PtCuGa4 (P4/mmm); DFT (r2SCAN); cell length a: 4.127 angstrom; lattice constant c: 5.853 angstrom; crystallographic density D_x: 8.954 g cm⁻³; average nearest-neighbor distance: 2.505 angstrom; minimum distance between any two atoms: 2.492 angstrom
TiFe2Al5 (I4/mmm), (100) face, 7.8 Å thick; DFT (PBEsol); work function φ: 4.53 eV
TiMn2Sb (Fm-3m), V(Sb)×, 32-atom host supercell; DFT (r2SCAN) (remark: doubtful); density of states N(E) averaged over approximately E_F ± 0.4 eV: 0.451 states/eV per atom; spin polarisation near the Fermi level: -34.32 %; M_tot per cell: 39.88 Bohr magnetons; maximum atom-resolved spin moment: 3.612 Bohr magnetons
YNi3Si3 (I4/mmm), Au substituting for Ni (5-fold site), 1 in 12; rMS-RPBEl (remark: doubtful: it includes the strain energy of another functional's geometry); substitution energy E_sub: 0.88 eV
ZrTi4 (C2/m); DFT (r2SCAN); density of states N(E) averaged over approximately E_F ± 0.4 eV: 1.453 states/eV per atom
ZnBr2, V(Br)× in a sheet, Zn-rich limit, 36-atom supercell; PET-OMat-S (machine-learned potential); defect formation enthalpy ΔH_f: 1.06 eV
BaSrTe2 (R-3m), (10-10) face, 8.3 Å thick; HSE03; valence band maximum below the vacuum level: 4.24 eV
Co3Cu4 (Imm2); r²SCAN+rVV10; density of states N(E) averaged over approximately E_F ± 0.2 eV: 0.646 states/eV per atom; spin polarisation near the Fermi level: -59.47 %; maximum atom-resolved spin moment: 1.944 Bohr magnetons
Sc3Cu3Se4S2 (Cm); hybrid DFT (HSE06); crystallographic density D_x: 4.821 g cm⁻³; average nearest-neighbor distance: 2.404 angstrom; cell length a: 6.682 angstrom; unit-cell edge length b: 11.58 angstrom; lattice constant c: 6.281 angstrom; cell angle beta (conventional cell): 90.11 degrees
W (Im-3m), Pd substituting for W, 1 in 32; hybrid DFT (HSE06) (remark: doubtful); substitution energy E_sub: 1.51 eV
Hf2Co6B (P4/mmm), vanadium dopant on a Hf site, substituted fraction x = 1/8; DFT (r2SCAN) (remark: doubtful); substitution energy E_sub: 1.06 eV
InGaAl4As6 (P3m1), As(In)×, 48-atom host supercell; mBEEF; theoretical largest energy gap near the Fermi level: 0.532 eV; theoretical E_gap (HOMO-LUMO): 0.532 eV
SrCa2Te3 (Immm), (010) face, 16.1 Å thick; DFT (PBEsol); surface energy σ: 0.33 J m-2
FeCo2 (P-3m1), (10-10) surface, 10.2 Å film; PBEsol+DMFT; max. long-lived d moment (PM state): 2.695 Bohr magnetons; maximum instantaneous local moment of a d shell: 2.864 Bohr magnetons
MgIrAgIn (F-43m), V(Ir)×, 32-atom host supercell; DFT (r2SCAN); mean outward relaxation of the nearest neighbours around the defect: 0.018 angstrom; maximum host-atom displacement Δr_max: 0.035 angstrom
RhNbO4 (P2/c); DFT (r2SCAN); CBM effective mass: 0.76 mₑ
Ba3Al2Ge2 (Immm); SevenNet-0 (machine-learned potential); enthalpy of formation: -0.55 eV/atom
RbCrO3Cl (P21/c), Li(i)×, 24-atom host supercell; WC; M_tot per cell: 1 Bohr magnetons; maximum atom-resolved spin moment: 0.409 Bohr magnetons
KH3Cu2P2O8F2 (C2/m), V(H)× (2-fold site), vs. pure elements, 36 atoms/cell; hybrid DFT (HSE06) (remark: doubtful: it includes the strain energy of another functional's geometry); defect formation enthalpy ΔH_f: 3.74 eV
Y4AlCl5 (C2/m), (010) face, 5.6 Å thick; DFT (PBEsol); work function φ: 3.05 eV
LaCuS2 (P3m1); hybrid DFT (HSE06); cell volume per atom: 23.1 Å³ per atom [lab value: LaCuS2 (P21/c): volume = 20.70 Å³/atom (diffraction)]
HfPtSi (Pnma), Bi substituting for Hf, 1 in 8; hybrid DFT (HSE06); theoretical E_gap (HOMO-LUMO): 0.000 eV
K3OBr (P4/mbm), (100) face, 7.3 Å thick; DFT (LDA); conduction band minimum below the vacuum level: 1.53 eV
BaB6 (Pm-3m), neutral Ba interstitial, 56-atom cell, Ba-rich; PET-OMat-S (machine-learned potential); defect formation enthalpy ΔH_f: 9.86 eV
AmCl3 (P63/m), (0001) surface, 8.2 Å film; hybrid DFT (HSE06) (remark: doubtful: it includes the strain energy of another functional's geometry); surface energy σ: 0.14 J m-2
MgCd2STe2 (P3m1), (11-20) face, 6.6 Å thick; r²SCAN+D4; valence band maximum below the vacuum level: 5.83 eV
Cs2MnBr6, (111) thin film, about 12 Å thick, orientation given in the ordered crystal's axes, with thallium in place of the outermost cesium; DFT (r2SCAN); maximum atom-resolved spin moment: 3.236 Bohr magnetons
InGa5Al2Sb8 (P1), neutral Ga-on-Al antisite (site 1 of 2), 32-atom cell, from the pure elements; PET-MAD-S 1.6 (machine-learned potential); defect formation enthalpy ΔH_f: 0.06 eV
MnC2O6 (R-3), 2D form, thickness of 4 layers; HISS; valence band maximum below the vacuum level: 9.79 eV
tetragonal AgInS2, Ta(Ag), substituted fraction x = 1/10; DSH (remark: doubtful); M_tot per cell: 2 Bohr magnetons
GaAl4As3Sb2 (I-4m2); r²SCAN+D3(BJ)-ATM+SOC (remark: doubtful: it includes the strain energy of another functional's geometry); enthalpy of formation: -0.39 eV/atom
NbO2 (P21/c), (001) face, 7.6 Å thick; PBEsol+DMFT; max. long-lived d moment (PM state): 0.287 Bohr magnetons; maximum instantaneous local moment of a d shell: 1.464 Bohr magnetons; mass enhancement factor: 1.332